CrB-type ThIr: calculated and measured properties

Band gap. Calculations give 0.00 eV with r²SCAN, 0.00 eV with r2SCAN+SOC, 0.00 eV with LDA, 0.00 eV with PBE and 0.00 eV with PBEsol. In the lab it is 0 eV (CrB type, oC8, a metal, no gap).

Debye temperature. Calculations give 169.3 K with PET-OMat-S (machine-learned potential), 149.3 K with PBEsol and 141 K with r²SCAN. Experiment gives 177 K (from the heat capacity) and 176.6 K (orthorhombic, calorimetric, relaxation calorimetry).